compound; symmetry; system; theory; result; experiment
Sr2ZnS3; Pnma; (101) surface; r2SCAN+rVV10; surface energy 0.76 J/m2; -
Y2SiTe; R-3m; temperature: 300, grain: 1; r2SCAN+rVV10; "share of the heat-carrying phonons' scattering that is by four-phonon collisions at 300 K by the Boltzmann equation in r2SCAN 12.9 %; free path beyond which half of the heat is carried at 300 K by the Boltzmann equation in r2SCAN 45.7 nm"; -
Rh6ScP4; P-6; -; r2SCAN, from the optical spectrum; plasma energy of the free electrons 2.05 eV; -
Na3RhF6; Fm-3m; -; BSE on r2SCAN; "linear dichroism of the F K edge 0.00 Mb; depth of the F K edge's first peak under the conduction band by the Bethe-Salpeter equation 4.5 eV"; -
2H-BaNiO3; P63/mmc; -; r2SCAN meta-GGA; energy of formation -1.96 eV/atom; -
GaCo8Fe4Si3; R-3m; -; r2SCAN meta-GGA; net moment 1.44 μB/atom; -
V3CAs; Cmcm; -; DFT (PBEsol); volume 11.7 Å³/atom; volume 12.21 Å³/atom (diffraction)
Sr5Sn3; P63/mcm; wavelength: 633, thickness: 10; r2SCAN, from the optical spectrum; plasma energy of the free electrons 1.02 eV; -
BeCdSi2Sb4; I-4; -; r2SCAN meta-GGA; "shear modulus 34 GPa; Young's modulus 84 GPa"; -
Cu2HgSiSe4; Pmn21; -; r2SCAN meta-GGA; "shear modulus 26 GPa; Young's modulus 68 GPa"; -
GeMoO4; Cmmm; -; HSE06 hybrid DFT; net moment 0.00 μB/atom; -
Li2GeSe3; Cmc21; (100) surface; r2SCAN meta-GGA; surface energy 0.24 J/m2; -
InNiZr; P-62m; -; r2SCAN meta-GGA; "density 8.30 g/cm³; energy above competing phases 12 meV/atom; cohesive energy 4.72 eV/atom; states at Fermi level 0.32 per eV per atom"; -
Sr8Bi4H2O; I4/mmm; gap: G0W0, wavelength: 248, period: 100, width: 30, height: 150; Meep, on r2SCAN with the gap of G₀W₀@r2SCAN; "wire grid's extinction ratio at 248 nm 28.6 dB; wire grid's transmittance at 248 nm 45 %"; -
La2Sr2O5; Cmcm; -; HSE06 hybrid DFT; energy of formation -3.13 eV/atom; -
Nb3P; I-4; -; r2SCAN meta-GGA; "highest vibration at Γ, without the longitudinal shift 383 cm⁻¹; lowest optical vibration 95 cm⁻¹; root-mean-square frequency of the vibrations 227.6 cm⁻¹"; -